Calculated properties

| Compound | Space group | System | Theory | Calculated direct gap Eg,dir [eV] | expt. |
|---|---|---|---|---|---|
| Pb2SSe | P4/nmm | - | optB88-vdW | 0.385 | PbS0.5Se0.5 (alloy, Fm-3m): band gap = 0.33 eV (300 K) |
| Ba2SnGeS4 | - | sheet | HSE06@PBE | 0.811 | - |
| YLuTa2O8 | C2 | - | PBEsol | 4.153 | - |
| In2B3N3P2 | Cm | - | PBEsol | 0.883 | - |
| CuGaAsBr | I212121 | - | HSE06 | 1.166 | - |
| rutile GeO2 | P42/mnm | -3% biaxial strain in the (001) plane | PBEsol | 1.438 | unstrained GeO2 (rutile, P42/mnm): band gap = 4.68 eV (10 K, optical absorption) |
| ZrSiC2 | P3m1 | - | HSE03 | 1.190 | - |
| strontium hafnate (SrHfO3) | Imma | - | PBE | 4.105 | SrHfO3 (Pnma): band gap = 6.1 eV (film, spectroscopic ellipsometry) |
| InAlPAs | Pmm2 | ε_biax = +3% in the (001) plane | PBE0@PBE | 2.139 | - |
| magnesia (MgO) | P42/mnm | keeping the ZnO lattice | LDA | 3.417 | unstrained MgO (Fm-3m): band gap = 7.8 eV (direct) |
| sinoite (disilicon dinitride oxide) | - | - | GW (G0W0@PBE) | 6.955 | - |
| hafnium dioxide (HfO2) | - | free-standing 2D crystal | HSEsol | 6.688 | - |
| rock-salt aluminum nitride | - | - | PBE+rVV10L | 5.443 | AlN (F-43m): smallest direct gap = 5.93 eV (film, spectroscopic ellipsometry) |
| Cd5HgS6 | Cm | - | PBE+D3 | 0.802 | - |
| In2SeS | R3m | - | GW (G0W0@PBE) | 1.171 | - |
| Rb2KAsF6 | Fm-3m | - | optB88-vdW | 4.662 | - |
| Li2SbTaO6 | R3 | - | HSE06@PBE | 4.869 | - |
| RbKBrI | P4/mmm | - | PBE0 | 5.717 | - |
| h-tungstic oxide | P6/mmm | +1% uniaxial strain parallel to [11-20] | revPBE | 1.318 | unstrained WO3 (P21/c): smallest direct gap = 3.5 eV (direct optical gap, photoelectrochemical) |
| Cd8S7Se | P3m1 | +4.5% uniaxial strain parallel to [1-100] | HSE06+D3(BJ) | 1.720 | - |
| dicalcium plumbide (Ca2Pb) | Fm-3m | - | HSE06 | 1.171 | Ca2Pb (PbCl2 type, Pnma): band gap = 0.46 eV |
| K2Ca2AsBi | P4mm | keeping the K2Ca2AsSb lattice | GW (G0W0@PBE) | 1.474 | - |
| Sc2InN3 | P-3m1 | at 3 GPa | r2SCAN | 2.525 | - |
| SnGeO4 | P-3m1 | - | HSE06 | 3.826 | - |